Calculated properties

LDA gives ordered Ga0.5Al0.5N (space group #156) (-2.25% strain applied along the [11-20] axis) a computed smallest direct gap of 2.977 eV. PBE0 predicts that PbS2Sn (space group #166) has a computed smallest direct gap of 0.954 eV. GGA-PBEsol gives Al2CdHfO6 (space group #164) a computed smallest direct gap of 1.680 eV. HSEsol gives cubic strontium zirconate (space group #221) a computed smallest direct gap of 5.202 eV. GW (G₀W₀@PBEsol) predicts that AlB3N4 (space group Pm) (-1% uniaxial strain along [100]) has a computed smallest direct gap of 4.822 eV. HSE06@PBE predicts that ordered Cd0.5Mg0.5Se (space group #156) has a computed smallest direct gap of 2.236 eV. PBE0@PBE predicts that LiNbO2 (space group P63/mmc) has a computed smallest direct gap of 3.097 eV. GGA-PBEsol gives scandium aluminate (space group #155) (using the ScGaO3 cell parameters) a computed smallest direct gap of 4.329 eV. GGA-PBE gives Ba2HfO6Pb (space group #123) a computed smallest direct gap of 0.538 eV. r²SCAN predicts that GeN8PbSi4 (space group #6) has a computed smallest direct gap of 2.056 eV. In the lab, AlN (F-43m) shows a smallest direct gap of 5.93 eV (film, spectroscopic ellipsometry). GW (G₀W₀@PBE) gives rock salt aluminum nitride (under biaxial strain of -4.5% in the (110) plane, other dimensions fixed) a computed smallest direct gap of 8.171 eV. Experiment gives unstrained ZnS (cubic, F-43m) a band gap of 3.68 eV (298 K). LDA gives 10H-zinc sulfide ((0001) in-plane biaxial strain of -0.8%) a computed smallest direct gap of 2.246 eV. RPBE gives rock salt sodium hydride a computed smallest direct gap of 4.572 eV. HSE06@PBE predicts that AsBr6Cs2Rb (space group #225) has a computed smallest direct gap of 3.708 eV. WC predicts that Ba2SnTiO6 (space group P4/mmm) (-3% biaxial strain in the (001) plane) has a computed smallest direct gap of 2.096 eV. r²SCAN+D3(BJ) predicts that PtSe4Sn (space group #10) ((100) in-plane biaxial strain of +1%) has a computed smallest direct gap of 0.723 eV. GW (G₀W₀@PBE) gives LuO3Y (space group #156) (remark: doubtful) a computed smallest direct gap of 4.466 eV. When CaO (NaCl structure, Fm-3m) at ambient pressure is measured, the smallest direct gap is 6.88 eV (2 K, at X). GW (G₀W₀@LDA) predicts that rock salt calcium oxide (P = 4 GPa) has a computed smallest direct gap of 6.592 eV. Experiment gives SSeW (alloy, P63/mmc) an optical gap of 1.77 eV (1 layer, micro-photoluminescence peak). HSE06@PBE predicts that 2H-SSeW (under biaxial strain of +2% in the (0001) plane, other dimensions fixed) has a computed smallest direct gap of 1.867 eV. HSE06@PBE gives SnGe2N4 (space group R3m) a computed smallest direct gap of 2.156 eV. Measurements on SrCl2 (Fm-3m) find a band gap of 7.5 eV. HSE06+D3(BJ)-ATM predicts that cubic strontium chloride has a computed smallest direct gap of 6.810 eV. HSE06@PBE predicts that ordered As2S2Te0.5Se0.5 (space group #44) (+3% strain applied along the [100] axis) has a computed smallest direct gap of 2.288 eV. HSE gives CO2 (space group P6222) a computed smallest direct gap of 8.679 eV. vdW-DF-cx gives ZnSO4 (space group F-43m) (at 4.5 GPa) a computed smallest direct gap of 4.719 eV.